Computed values

compound & symmetry & system & method & remark & result & expt. \\
\hline
FeWV6 & Amm2 & - & r2SCAN meta-GGA & - & shear modulus G 65.8 GPa & - \\
Ir2CaBa3O9 & P-3m1 & - & r2SCAN meta-GGA & - & Ir quadrupolar coupling constant C_Q (absolute value) 65.8 MHz; highest-frequency Ir NQR line 32.9 MHz & - \\
CoFr2Cl5 & I4mm & - & r2SCAN+U+rVV10 shifted to the HSE06 gap & - & RI at 589 nm (polarization ⊥ c) 2.03; refractive index at 589 nm for light polarized along c 1.29 & - \\
Zn2TiO4 & P4322 & Nb on Ti's site, in the growth that favours it most & r2SCAN with HSE06 band edges & further charges may be stable & defect formation energy at the valence band maximum (q = +1) -2.87 eV; defect formation energy at the valence band maximum (q = 0) 0.76 eV & - \\
CaMnNiAs2 & I-4m2 & - & r2SCAN + spin-orbit coupling & - & magnetocrystalline anisotropy K -0.070 MJ/m³; MCA energy -0.039 meV per magnetic atom & - \\
AlLa2Ge & Amm2 & - & r2SCAN meta-GGA & - & plasma frequency 2.32 eV; v_F,rms 3.74 ×10⁵ m/s; ρ·λ 37.0 ×10⁻¹⁶ Ω m²; ħω_p,min 1.69 eV; maximum Drude plasma frequency 3.15 eV; ρλ along the most favorable axis 22.1 ×10⁻¹⁶ Ω m² & - \\
Ca6Ge2N & Fm-3m & - & r2SCAN meta-GGA & - & occupation n_4s per Ge atom 1.7; occupied Ge 4s band center relative to the valence band maximum -7.37 eV; occupation n_4p per Ge atom 4.4; occupied Ge 4p band center relative to the valence band maximum -1.11 eV; occupation n_2p per N atom 4.9; occupied N 2p band center relative to the valence band maximum -2.82 eV & - \\
AuPd3La2 & Fmmm & - & r2SCAN meta-GGA & - & electric field gradient (EFG) V_zz at gold nuclei 30.1 ×10²¹ V/m²; EFG asymmetry (Au) 0.40; Au quadrupolar coupling constant C_Q (absolute value) 398 MHz; highest-frequency Au NQR line 204 MHz & - \\
amorphous Ti0.8Zr0.2O2 on GaAs & - & - & r2SCAN meta-GGA & a learned potential made the glass; this method failed its lab check & gate insulator density ρ_ins 3.674 g/cc; ion-clamped dielectric constant of the insulator 4.590 & - \\
Zn7Au3Ag2 & P2/m & - & r2SCAN meta-GGA & - & electric field gradient (EFG) V_zz at silver nuclei 2.71 ×10²¹ V/m² & - \\
LaSc3Fe & Pm-3m & - & r2SCAN meta-GGA & - & mean spins by Hirshfeld partitioning (Fe) 0.85 μB & - \\
a-Al0.7Pr0.3O1.5 on top of 4H-SiC & - & - & r2SCAN meta-GGA & a learned potential made the glass & gate insulator density ρ_ins 4.199 g/cc; ion-clamped dielectric constant of the insulator 3.103 & - \\
a-ScO1.29N0.14 on top of GaN & - & - & r2SCAN with hybrid band edges & a learned potential made the glass; this method missed its lab check & hole injection barrier 0.197 eV & - \\
Ga2IrSr & Cmcm & 193Ir Mössbauer spectrum & r2SCAN meta-GGA & - & quadrupole splitting ΔE_Q of Ir 2.63 mm/s; electric field gradient (EFG) V_zz at iridium nuclei 17.1 ×10²¹ V/m²; EFG asymmetry (Ir) 0.01 & - \\
Nb2AuSe6 & C2/m & 197Au Mössbauer spectrum & r2SCAN+rVV10 & - & quadrupole splitting ΔE_Q of Au 1.55 mm/s; electric field gradient (EFG) V_zz at gold nuclei 14.5 ×10²¹ V/m²; EFG asymmetry (Au) 0.22 & - \\
PtPd4Ni & P2/m & - & r2SCAN meta-GGA & - & electric field gradient (EFG) V_zz at platinum nuclei 1.48 ×10²¹ V/m²; EFG asymmetry (Pt) 0.50 & - \\
AgCuSb2Se4 & C2 & - & r2SCAN+rVV10 & - & Ag rms displacement from equilibrium along a, ⟨u_a²⟩^(1/2), at 298 K 0.153 Å; root mean square displacement (RMSD) of Ag along the crystallographic b axis at 298 K 0.210 Å; 298 K rms displacement ⟨u_c²⟩^(1/2) of silver atoms 0.130 Å; Cu rms displacement from equilibrium along a, ⟨u_a²⟩^(1/2), at 298 K 0.130 Å; root mean square displacement (RMSD) of Cu along the crystallographic b axis at 298 K 0.163 Å; 298 K rms displacement ⟨u_c²⟩^(1/2) of copper atoms 0.139 Å & - \\
Mg4Ir2GeSi & P-6m2 & - & r2SCAN meta-GGA & - & visible light transmittance of a 10 nm film 29 % & - \\
Au2Pd3Ba & P6/mmm & - & r2SCAN meta-GGA & - & electric field gradient (EFG) V_zz at gold nuclei -28.4 ×10²¹ V/m²; EFG asymmetry (Au) 0.00; Au quadrupolar coupling constant C_Q (absolute value) 376 MHz; highest-frequency Au NQR line 188 MHz & - \\
SnAg8Se6 & Pmn21 & at the r²SCAN equilibrium geometry & G0W0@r2SCAN & it relaxed far from the starting structure & calculated E_g (direct) 0.90 eV & band gap = 0.82 eV \\
Pt4MoV & Pmmm & - & r2SCAN + spin-orbit coupling & - & magnetocrystalline anisotropy K 0.11 MJ/m³; MCA energy 0.063 meV per magnetic atom & - \\
Bi2Au & Pa-3 & - & r2SCAN+rVV10 & - & formation energy with SOC 0.026 eV/atom & - \\
Au2Ni7La3 & R-3m & 197Au Mössbauer spectrum & r2SCAN meta-GGA & - & quadrupole splitting ΔE_Q of Au -3.10 mm/s; electric field gradient (EFG) V_zz at gold nuclei -29.2 ×10²¹ V/m²; EFG asymmetry (Au) 0.00 & - \\
Sr3(BO3)P & P63/mmc & electrons & HSE06 + spin-orbit coupling & - & maximum PF/τ at 300 K 9.6 ×10¹⁰ W/(m K² s); maximum PF/τ at 600 K 28 ×10¹⁰ W/(m K² s) & - \\